Simulation summary

monoclinic SrSb2 (P21/m) | DFT (r2SCAN) | density of states within about 0.4 eV of the Fermi level 0.164 states/eV per atom
monoclinic AsSeCl (P21/m) | rev-vdW-DF2 (remark: without LO-TO splitting) | highest zone-center phonon 265 cm⁻¹
rhombohedral HfAgF6 (R-3) | DFT-PBEsol (remark: doubtful: it relaxed to a cell whose proportions differ from the given one's by over 8%) | volume 17.1 Å³ per atom
Cd2Hg5S4Se3 (R3m) | DFT-PBEsol | volume 26.8 Å³ per atom
monoclinic NbNi3 (P21/m) | MACE-MPA-0 (machine-learned potential) | volume 12.5 Å³ per atom; vs experiment: NbNi3 (Pmmn): volume = 12.32 Å³/atom (diffraction)
trigonal Ba3As2S8 (P-3m1), +1.5% biaxial strain in the (0001) plane, other dimensions held | DD-r2SCANH | calculated band gap 2.85 eV
orthorhombic PbB2O4 (Cccm) | DFT (LDA) (remark: doubtful) | electron effective mass 1.02 electron masses
tetragonal CrRh2Pb (I4/mmm), +1% biaxial strain in the (001) plane | TM | magnetic moment 0.00 μB per atom